[PET-OMat (a learned potential that was trained on PBE), at its own relaxed structure and not DFT's] A15 Mo₃Al in Pm3̄n: ΔEf = -0.21 eV per atom
[DFT-r2SCAN] half-Heusler GdPdBi: calculated band gap = 0.21 eV; vs experiment: band gap 0.08 eV (polycrystal, Arrhenius slope of high-temperature resistivity)